Simulation summary

PBEsol+U run on MnTcF6 in Fm-3m, no spin finished: V/N = 14 Å3/atom
r2SCAN run on V3FeAl2C2 in P3m1, +2% biaxial strain in the (0001) plane finished: net spin moment = 0.2 μB/atom
PBEsol run on Au6Mn5 in Immm, at p = 16 GPa finished: density of electronic states g(E) within roughly 0.4 eV on either side of the Fermi level = 0.578 states/eV per atom, spin polarisation near the Fermi level = 5.09 %, largest atomic spin magnetic moment = 3.538 μ_B
PBEsol run on RbIrSbO6 in P312 finished: density of electronic states g(E) within roughly 0.2 eV on either side of the Fermi level = 0.653 states/eV per atom, spin polarisation near the Fermi level = 35.95 %, largest atomic spin magnetic moment = 0.760 μ_B
SevenNet-l3i5 (machine-learned potential) run on W2N in P4_2/mnm finished: V/N = 13 Å3/atom
evGW0@r²SCAN run on AgMnZnAsTe4 in I-4, on the lattice of AgLiMnAsTe4 finished: calculated band gap = 1.2 eV
r²SCAN+D3(BJ) run on BaSr2Ca3 in P4/mmm, biaxially strained by +2% in the (100) plane finished: density of electronic states g(E) within roughly 0.2 eV on either side of the Fermi level = 1.477 states/eV per atom, strain energy E_s = 0.328 meV atom⁻¹, avg. in-plane stress (+ = tension) = 0.042 GPa
MACE-MPA-0 (machine-learned potential) run on tetragonal SrZrO3 in I4/mcm, at p = 3 GPa finished: V/N = 14 Å3/atom; vs experiment: SrZrO3 (Pnma) at ambient pressure: volume 13.79 Å³/atom (diffraction)
HSE06+D3 run on C2H4O2SSe in Pc finished: V/N = 12 Å3/atom; vs experiment: volume 11.87 Å³/atom (173 K, diffraction)
HSE06 run on Ag4Sn in R-3m finished: E_f = 0.1 eV per atom
PBEsol+DMFT run on NbAl5 in R32 finished: max. long-lived d moment (PM state) = 0.083 μ_B, instantaneous d-shell moment (maximum over sites) = 1.751 μ_B, ratio of the quasiparticle effective mass to the band mass = 1.062
BLYP run on Cr3Mo3Si2 in R-3, at p = 7.5 GPa finished: V/N = 13 Å3/atom
r2SCAN run on AlInCr2O8 in P-3m1 finished: V/N = 14 Å3/atom
PBEsol run on Ga2S3 in I41md, +2% uniaxial strain along [001] finished: average electron effective mass = 0.26 m0
HSE06 run on TaNi2B4 in Immm, at p = 4.5 GPa finished: density of electronic states g(E) within roughly 0.2 eV on either side of the Fermi level = 0.251 states/eV per atom
GW (G0W0 from HSE06) run on CuHg2AlTe4 in Pmn2_1, under uniaxial strain of -1% in the [100] direction finished: energy at which optical absorption first reaches 10 per micrometre = 2.228 eV, reflectance at 589 nm = 32.27 %, real refractive index (589 nm) = 3.599, Im(ñ) at 589 nm = 0.322, real refractive index (193 nm) = 1.777, Im(ñ) at 193 nm = 2.284